First-principles data

Within LDA, NbW3 (space group P4/mmm) is found to have a volume of 15.7 Å³/atom.
Ag3Na3Sb2 (space group #166) was studied in LDA, where its volume equals 23.8 Å³/atom.
Pb3Ge2Sn (space group #156) was studied in HLE17, where its density of states within about 0.4 eV of the Fermi level equals 0.388 states/eV per atom.
Within HSE06, RuMnTa2 (space group #225) is found to have a formation energy of -0.05 eV/atom.
GaIn2Y3La3Ge3 (space group #5) was studied in r2SCAN, where its mean distance from Ga to its 2 nearest neighbours equals 2.653 Å and its mean distance from In to its 2 nearest neighbours equals 2.796 Å.
ZrTiO4 (space group #26) was studied in GW (G₀W₀@r²SCAN), where its computed smallest direct gap equals 5.257 eV. In experiments on ZrTiO4 (alloy, Pbcn), the band gap is 3.65 eV (diffuse reflectance at room temperature).
Within PBEsol, Pb4GeS4Se (space group #160) (fixed Pb4SnS4Se cell) is found to have a lowest optical phonon at the zone centre (negative if imaginary) of -51.06 cm⁻¹.
Within HSE06, PbSi4C (space group #44) (uniaxial [010] strain of -3.6%) is found to have a density of states within about 0.2 eV of the Fermi level of 0.224 states/eV per atom, an energy relative to the unstrained cell of 10.84 meV/atom and a uniaxial stress, positive in tension of -5.399 GPa.
Within PBEsol, YCoNiB2 (space group I-4m2) is found to have an elastic constant C33 of 162.7 GPa, an elastic constant C44 of 131.8 GPa, a Drude plasma energy (mean over directions) of 4.710 eV, a Drude plasma energy (in the basal plane) of 4.162 eV, a Drude plasma energy (along c) of 5.648 eV and a resistivity times mean free path, ρλ (mean over directions) of 10.74 10⁻¹⁶ Ω m².
Within PBEsol, In2AuAg (space group #164) (fixed PdAuIn2 cell) (remark: doubtful) is found to have a resistivity times mean free path, ρλ (along c) of 9.612 10⁻¹⁶ Ω m².
In4ZnAs4S (space group #160) was studied in PBEsol, where its volume equals 26.6 Å³/atom.
InLaTe2 (space group #160) was studied in LDA, where its lowest optical phonon at the zone centre (negative if imaginary) equals 56.05 cm⁻¹.